DFT results

[DFT-LDA] ordered Mg0.25Zn0.75O (Amm2, No. 38): calculated minimum vertical band gap = 1.158 eV; vs lab value: Mg0.25Zn0.75O (alloy, P63mc): band gap 3.83 eV (film, optical absorption)
[r2SCAN+rVV10] W2S3Se, sheet: calculated minimum vertical band gap = 1.985 eV
[MS2] ordered Hf0.75Ti0.25O2 (P-4m2, No. 115): calculated minimum vertical band gap = 2.797 eV
[PBE+D3(BJ)] Mg2N4SiSn (I-4, No. 82), under biaxial strain of +4.5% in the (001) plane, other dimensions fixed: calculated minimum vertical band gap = 1.977 eV
[HSE06@PBE] ordered AlSe0.75S0.25 (P3m1, No. 156): calculated minimum vertical band gap = 3.070 eV
[DFT (r2SCAN)] ordered Sn0.125Ge0.125Si0.75 (R3m, No. 160), P = 3 GPa: calculated minimum vertical band gap = 0.401 eV
[PBE+D3(BJ)] Si3GeN4SeO (P1), +0.75% biaxial strain in the (100) plane: calculated minimum vertical band gap = 3.719 eV
[MS2] GeSc4Te7 (P-3m1): calculated minimum vertical band gap = 1.167 eV
[PBE0] ordered Si0.25Ge0.75 (P3m1, No. 156) (remark: doubtful: the step to a band edge, which was taken from another method's bands, may not hold here): calculated minimum vertical band gap = 1.583 eV
[DFT-LDA] O6Pb2TiZr (I4mm, No. 107), [100] axis strained by +2%, remaining dimensions unchanged: calculated minimum vertical band gap = 2.531 eV
[GW (G₀W₀@PBE)] AlInN3Y (P3m1, No. 156): calculated minimum vertical band gap = 2.717 eV
[SCAN] GaN6Sc5 (P-6m2, No. 187): calculated minimum vertical band gap = 1.885 eV